Calculated properties

Compound	Symmetry	Method	Result	expt.
CoFeSi	No. 164	GGA-PBE	volume 10.9 Å³ per atom	-
GaInN$_{2}$	No. 12	HSE06 hybrid DFT	calculated band gap 1.52 eV	In0.5Ga0.5N (alloy, wurtzite, P63mc): band gap 1.75 eV (film, 295 K, optical absorption)